crystal, symmetry, functional, remark, calculated electronic band gap [eV], experimental value
MgSnN, C2/m, DFT-HSE06, -, 0.00, -
ordered Cs₀.₂Na₀.₈Br, C2/m, DFT-HSE06, -, 5.21, -
C₁₂H₁₉NO₂, Cc, DFT-HSE06, -, 6.35, -
Ti₂GeC MAX phase, -, DFT-HSE06, -, 0.00, "band gap 0 eV (a metal, no gap)"
Rb₂PtHgH₆, P-3m1, DFT-HSE06, -, 2.88, -
Rb2POF5, I4mm, DFT-r2SCAN, -, 5.58, -
Pd₆AuZn₅, Immm, DFT-r2SCAN, -, 0.00, -
EuCd₂, Imma, DFT-r2SCAN, -, 0.00, -
Ti₃V₃Sb₂, R32, DFT-r2SCAN, -, 0.00, -
LaMgPbH, P4/nmm, DFT-HSE06, -, 0.00, -
Ra₂HfSe₂S₂, I4/mmm, DFT-HSE06, -, 1.49, -
TaMoNi₆, Pmm2, DFT-r2SCAN, -, 0.00, -
Rb3TaTeSe3, R3m, r²SCAN+rVV10, -, 2.33, -
KCr(CO₃)₂, R-3, DFT-HSE06, -, 4.73, -
Pt₆Cu₂In, P4₂/mnm, DFT-r2SCAN, -, 0.00, -
La₃OS₂, P-3m1, DFT-r2SCAN, -, 0.00, -
AcBeZrN₃, P2₁/m, DFT-HSE06, -, 1.27, -
Tl3SmSb2Se6, C2/m, r²SCAN+rVV10, 4f levels left out, 0.87, -
TiNi₁₄Sn, P4/mmm, DFT-HSE06, -, 0.00, -
Ba2CuAs2, C2/m, DFT-HSE06, -, 0.38, -
NaCuHfSe₂S, Cmcm, DFT-HSE06, -, 1.22, -
NaLiZn₂Br₆, C2/c, DFT-HSE06, -, 4.47, -
C₆H₄Cu₂N₂S₂, Ama2, DFT-HSE06, -, 2.49, -
C₁₈H₃₀Ag₆N₄O₁₈S₂, P-1, DFT-HSE06, -, 3.02, -
FrLiI₂, P4/nmm, DFT-HSE06, -, 4.40, -
YMnBr, P-3m1, DFT-HSE06, -, 0.00, -
TaS₂, C2/m, r²SCAN+rVV10, -, 0.00, -
PtS2Cl6, P-1, DFT-HSE06, -, 3.04, -
TbCoO3, Pnma, DFT-HSE06, 4f levels left out, 3.12, -
Pb4MnS5, I4, r²SCAN+rVV10, -, 1.12, -
Mg2AlCr3S8, R-3m, DFT-HSE06, -, 2.83, -
Rb3YSb2Se6, C2/m, r²SCAN+rVV10, -, 1.67, -